Q: What does PET-MAD-S 1.6 (machine-learned potential) give for Tl2SCl6 (Immm) (remark: without LO-TO splitting)?
A: The top optical phonon is 356 cm⁻¹.

Task: estimate the MACE-MPA-0 (machine-learned potential) result for PtNiSi (P42/mmc) (remark: without LO-TO splitting).
Answer: top optical phonon 372 cm⁻¹

Q: What does r²SCAN give for Ag5Cu3 (P4/mmm) (under uniaxial strain of +1.5% in the [110] direction, other dimensions fixed) (remark: without LO-TO splitting)?
A: The top optical phonon is 224 cm⁻¹.

Task: estimate the AM05 result for CaVZnF6 (P312) ((0001) plane strained biaxially by +3.6%) (remark: without LO-TO splitting).
Answer: top optical phonon 421 cm⁻¹

Task: estimate the rVV10 result for Ti2HgCl4 (C2/m) (under 1.5 GPa pressure) (remark: without LO-TO splitting).
Answer: top optical phonon 385 cm⁻¹

Q: What does HSE06 give for Fe2BiSbO8 (Immm) (under uniaxial strain of +2.4% in the [100] direction) (remark: without LO-TO splitting)?
A: The top optical phonon is 739 cm⁻¹.

Task: estimate the HSEsol result for TiVW2 (F-43m) (remark: without LO-TO splitting).
Answer: top optical phonon 287 cm⁻¹

Q: What does PBEsol give for Ga2Te5 (I4/m) (+1.2% biaxial strain in the (001) plane) (remark: without LO-TO splitting)?
A: The top optical phonon is 231 cm⁻¹.

Q: What does SevenNet-0 (machine-learned potential) give for Ti5Mo3 (Cmmm) (remark: without LO-TO splitting)?
A: The top optical phonon is 218 cm⁻¹.

Task: estimate the PET-OMAD-S (machine-learned potential) result for ordered W0.75Mo0.25Ta2 (Immm) (under 16 GPa pressure) (remark: without LO-TO splitting).
Answer: top optical phonon 241 cm⁻¹

Q: What does r²SCAN give for TaTiSiC3 (P3m1) (remark: without LO-TO splitting)?
A: The top optical phonon is 731 cm⁻¹.

Q: What does HSE06 give for CsCuSe (Cmcm) (under uniaxial strain of +2.4% in the [100] direction) (remark: without LO-TO splitting)?
A: The top optical phonon is 326 cm⁻¹.

Task: estimate the PET-OMAD-S (machine-learned potential) result for RbMgSbI6 (P312) (at 8 GPa) (remark: without LO-TO splitting).
Answer: top optical phonon 289 cm⁻¹

Task: estimate the HSE06 result for hexagonal vanadium disilicide ((11-20) plane strained biaxially by +2%) (remark: without LO-TO splitting).
Answer: top optical phonon 420 cm⁻¹

Q: What does PBEsol give for CaMg2Ga2N4 (Cm) (remark: without LO-TO splitting)?
A: The top optical phonon is 732 cm⁻¹.

Q: What does CHGNet 0.3.0 (machine-learned potential) give for Ti4Cr (I4/m) (remark: without LO-TO splitting)?
A: The top optical phonon is 202 cm⁻¹.

Task: estimate the r²SCAN result for Lu3ScSe3O4 (Amm2) (remark: without LO-TO splitting).
Answer: top optical phonon 546 cm⁻¹

Task: estimate the PBEsol result for VMo3 (Immm) (remark: without LO-TO splitting).
Answer: top optical phonon 289 cm⁻¹

Q: What does PET-OMat-S (machine-learned potential) give for ordered ScSe0.5Te0.5 (R-3m) (remark: without LO-TO splitting)?
A: The top optical phonon is 238 cm⁻¹.

Task: estimate the HSE06 result for D022 vanadium trialuminide (remark: without LO-TO splitting).
Answer: top optical phonon 400 cm⁻¹

Q: What does HSE06 give for ordered Ta0.75Nb0.25Rh (I4/mmm) (remark: without LO-TO splitting)?
A: The top optical phonon is 233 cm⁻¹.

Task: estimate the PET-OMAD-S (machine-learned potential) result for Al4NAs3 (Amm2) ((010) plane strained biaxially by +3%) (remark: without LO-TO splitting).
Answer: top optical phonon 551 cm⁻¹

Task: estimate the SevenNet-0 (machine-learned potential) result for Na2AlH5 (P4/mmm) (remark: without LO-TO splitting).
Answer: top optical phonon 1648 cm⁻¹

Q: What does PET-OMat-S (machine-learned potential) give for Cd3Ga3Bi3SeS2 (Cm) (remark: without LO-TO splitting)?
A: The top optical phonon is 271 cm⁻¹.

Q: What does r²SCAN give for BaPb2V6O18 (C2) (sheared by +3% between the [001] and [010] axes) (remark: without LO-TO splitting)?
A: The top optical phonon is 984 cm⁻¹.

Task: estimate the r²SCAN result for Ga3AlPSb3 (R3m) (remark: without LO-TO splitting).
Answer: top optical phonon 422 cm⁻¹

Q: What does r²SCAN give for Sr4As2BrI (R-3m) (remark: without LO-TO splitting)?
A: The top optical phonon is 187 cm⁻¹.

Q: What does HSE06 give for Si7C (Amm2) (on the lattice of Ge7C) (remark: without LO-TO splitting)?
A: The top optical phonon is 564 cm⁻¹.

Q: What does PET-OMAD-S (machine-learned potential) give for MgGa2GeN4 (I-42m) (remark: without LO-TO splitting)?
A: The top optical phonon is 696 cm⁻¹.

Q: What does PBEsol give for InScAu2Si2 (P-6m2) (remark: without LO-TO splitting)?
A: The top optical phonon is 322 cm⁻¹.

In the lab, Se (trigonal, P3121) at ambient pressure shows a highest zone-centre phonon of 233 cm⁻¹ (vibrational spectroscopy).
Q: What does PET-MAD-S 1.6+D3(BJ) (machine-learned potential) give for rhombohedral elemental selenium (R-3) (under 4 GPa pressure) (remark: without LO-TO splitting)?
A: The top optical phonon is 228 cm⁻¹.

Task: estimate the PET-OMAD-S (machine-learned potential) result for AlTe (aluminium monotelluride) (Fm-3m) (remark: without LO-TO splitting).
Answer: top optical phonon 160 cm⁻¹